According to r2SCAN, AgIr3O9 (P21/m) has a states at Fermi level with spin-orbit coupling of 0.58 per eV per atom.
At the r2SCAN level, rhombohedral NbKO₃ shows a quadrupole coupling size (Nb) of 16.1 MHz, a highest NQR line (Nb) of 2.68 MHz, a field gradient Vzz (O) of 2.03 ×10²¹ V/m², a field gradient's asymmetry (O) of 0.06, a quadrupole coupling size (O) of 1.25 MHz and a highest NQR line (O) of 0.376 MHz. Experiment gives NbKO3 (Amm2) a quadrupole coupling of 23.1 MHz (for Nb, for ⁹³Nb).
According to r2SCAN, Sr2RhH7 (C2/c) has a hole mass (at 5° from [10−1]) of 1.8 m_e, a hole mass (at 26° from [101]) of 4.0 m_e and a hole mass (along b) of 17 m_e.
According to r2SCAN, orthorhombic Rh₅Ru₃ (Pmm2, orthorhombic) has a mean Bader basin volume (Ru) of 13.4 Å³ and a mean Bader basin volume (Rh) of 13.8 Å³.
According to r2SCAN+U, monoclinic VLiNa₂F₆ (P2₁/c, monoclinic) has a volume of 11.1 Å³/atom.
At the r2SCAN level, orthorhombic Ir₂WTa (Pmmm, orthorhombic) shows an electrons per atom (filled shells, Ta 5d) of 4.0, a band centre from the Fermi level (filled shells, Ta 5d) of -2.93 eV, an electrons per atom (filled shells, W 5d) of 4.9, a band centre from the Fermi level (filled shells, W 5d) of -3.04 eV, an electrons per atom (filled shells, Ir 5d) of 7.9 and a band centre from the Fermi level (filled shells, Ir 5d) of -3.46 eV.
At the r2SCAN level, monoclinic HfMgBi₂O₆ (P2₁/c, monoclinic) shows a distance to the next valence band of 0.00 eV.
According to r2SCAN, WFe2P12 (Pbcn) has a mean Bader basin volume (W) of 13.9 Å³, a mean Bader basin volume (Fe) of 9.9 Å³ and a mean Bader basin volume (P) of 15.2 Å³.
According to r2SCAN, orthorhombic CuNiCoHf (Pmmm, orthorhombic) has an interband ε2 (3 eV) of 24 and an interband ε2 (5 eV) of 8.4.
At the r2SCAN level, orthorhombic AlFeTi (Pnma, orthorhombic) shows a net moment of 0.31 μB/atom.
At the r2SCAN level, orthorhombic YBaLiS₃ (Cmcm, orthorhombic) shows an electron density of states mass of 0.54 m_e, an effective density of conduction states at 300 K of 9.9e+18 per cm³, a distance to the next conduction band of 0.64 eV, a hole mass of 1.1 m_e, a hole density of states mass of 1.5 m_e and an effective density of valence states at 300 K of 4.8e+19 per cm³.
According to r2SCAN, tetragonal Ga₄YSr (I4̄m2, tetragonal) has an interband ε2 (0.5 eV) of 23, an interband ε2 (0.75 eV) of 16, an interband ε2 (1 eV) of 14, an interband ε2 (1.25 eV) of 15, an interband ε2 (1.5 eV) of 15 and an interband ε2 (2 eV) of 14.